Simulation summary

With DFT-HSE06, we obtain for BaCa2Bi2O7 in I4/mmm a bandgap calculated with spin–orbit coupling (SOC) of 0.00 eV. With r2SCAN+U, we obtain for BaSr6Bi3Fe3O16 in I4mm, no. 107 a bandgap calculated with spin–orbit coupling (SOC) of 0.00 eV. With DFT-r2SCAN, we obtain for LaAcRh4 in F-43m, no. 216 a bandgap calculated with spin–orbit coupling (SOC) of 0.00 eV. Calculations on ScTl in P4/mmm, no. 123 with DFT-r2SCAN yield a bandgap calculated with spin–orbit coupling (SOC) of 0.00 eV. Calculations on Ca3Cu2Au4 in C2/m with DFT-r2SCAN yield a bandgap calculated with spin–orbit coupling (SOC) of 0.00 eV. Calculations on Tl4Pm3ErS8 in R-3m, no. 166 with r2SCAN+rVV10 (remark: 4f levels left out) yield a bandgap calculated with spin–orbit coupling (SOC) of 1.65 eV. With r2SCAN+rVV10, we obtain for SrLaTe2 in R-3m a bandgap calculated with spin–orbit coupling (SOC) of 0.00 eV. Calculations on La2Au3Al in Pmm2, no. 25 with DFT-r2SCAN yield a bandgap calculated with spin–orbit coupling (SOC) of 0.00 eV. With DFT-r2SCAN, we obtain for MoPt2Ge2Si in Pmc2_1, no. 26 a bandgap calculated with spin–orbit coupling (SOC) of 0.00 eV. With DFT-HSE06, we obtain for PTeO5 in Pnma a bandgap calculated with spin–orbit coupling (SOC) of 0.00 eV. Calculations on Y6C2NTe3 in C2/m, no. 12 with DFT-r2SCAN yield a bandgap calculated with spin–orbit coupling (SOC) of 0.00 eV. Calculations on MgPd5Te in P4/mmm with DFT-HSE06 yield a bandgap calculated with spin–orbit coupling (SOC) of 0.00 eV. With DFT-r2SCAN, we obtain for SrPtGa2 in Cmcm, no. 63 a bandgap calculated with spin–orbit coupling (SOC) of 0.00 eV. Calculations on SrAl2B28 in P1 with DFT-HSE06 yield a bandgap calculated with spin–orbit coupling (SOC) of 1.43 eV. Calculations on ScZrPtCu in F-43m, no. 216 with DFT-r2SCAN yield a bandgap calculated with spin–orbit coupling (SOC) of 0.00 eV. With DFT-r2SCAN, we obtain for BaPtP in P-6m2, no. 187 a bandgap calculated with spin–orbit coupling (SOC) of 0.00 eV. In the lab, BaPtP (P213) shows a band gap of 0 eV (a metal, no gap).